DFT results

Task: estimate the vdW-DF3-opt1 result for ordered Cd$_{0.25}$Mg$_{0.5}$Zn$_{0.25}$Se$_{0.25}$Te$_{0.75}$ (space group Amm2).
Answer: hole eff. mass (directional harmonic avg.) 0.288 m0

Task: estimate the GFN1-xTB (tight binding) result for 4H-germanium (space group P6$_{3}$/mmc) (-2.4% [11$\bar{2}$0] uniaxial strain).
Answer: E$_{strain}$ 4.207 meV atom⁻¹ and σ$_{uniaxial}$ (tensile > 0) -2.373 GPa

Q: What does DFT-PBEsol give for Mn$_{2}$FeSn (space group F$\bar{4}$3m) (remark: doubtful; without LO-TO splitting)?
A: The ω$_{max}$(Γ) is 266 cm-1.

Task: estimate the SCAN+rVV10 result for Te$_{2}$AsPSe (space group C2/m) (remark: doubtful: the cell and its end members may not have kept one structure).
Answer: enthalpy of mixing ΔH$_{mix}$ from the R$\bar{3}$m end members Te$_{2}$As$_{2}$Se and Te$_{2}$P$_{2}$Se 3.474 meV atom⁻¹

Q: What does HSE12s give for Ca$_{2}$SiAl (space group Cmcm) (using the Ca$_{2}$GaAl cell parameters)?
A: The density of states within about 0.2 eV of the Fermi energy is 0.472 states/eV per atom.

Q: What does DFT (LDA) give for PtN$_{2}$O$_{2}$ (space group R$\bar{3}$m) (remark: doubtful: it relaxed to a cell whose proportions differ from the given one's by over 8%)?
A: The bulk modulus B$_{0}$ is 60 GPa.

Q: What does r²SCAN+rVV10 give for PbB2SiO6 (space group R-3)?
A: The mean atomic volume is 10.3 Å3/atom.

Q: What does DFT-HSE06 give for HfCo2Ga (space group Fm-3m)?
A: The density of states within about 0.2 eV of the Fermi energy is 0.454 states/eV per atom, the degree of spin polarisation around E$_{F}$ is -45.33 % and the highest spin moment of any atom is 1.749 μB.

Task: estimate the OFR2 result for LuPd$_{2}$Ga$_{2}$ (space group I4/mmm).
Answer: calculated E$_{g}$ 0.00 eV

Task: estimate the HLE17 result for CdGaSbSe (space group R3m).
Answer: hole eff. mass (directional harmonic avg.) 0.084 m0

Q: What does optB88-vdW give for TaVNbRu (space group P4mm)?
A: The density of states within about 0.2 eV of the Fermi energy is 0.716 states/eV per atom and the average Fermi velocity is 3.882 10⁵ m/s.

Q: What does DFT-PBEsol give for FeGa$_{2}$ (space group Fm$\bar{3}$m) (remark: not the ground state; doubtful)?
A: The calculated E$_{g}$ is 0.00 eV.

Task: estimate the DFT-PBEsol result for LaNiO3 (space group R-3c).
Answer: calculated E$_{g}$ 0.00 eV
Measurements on LaNiO3 (R-3c) find a band gap of 0 eV (a metal, no gap).

Q: What does DFT-r2SCAN give for Rb$_{2}$CdF$_{4}$ (space group I4/mmm)?
A: The softest optical mode frequency at q = 0 (negative if unstable) is 56.29 cm-1.

Q: What does PET-OMat-S (machine-learned potential) give for Ga$_{2}$Al$_{2}$NSb$_{3}$ (space group R3m)?
A: The mean atomic volume is 25.4 Å3/atom.

Q: What does DFT-HSE06 give for ordered Nb$_{0.5}$Ta$_{0.5}$Mo$_{2}$ (space group Cmmm) (under +4.5% shear between [100] and [001])?
A: The density of states within about 0.2 eV of the Fermi energy is 0.340 states/eV per atom, the E$_{strain}$ is 16.89 meV atom⁻¹ and the shear stress σ$_{s}$ is 7.351 GPa.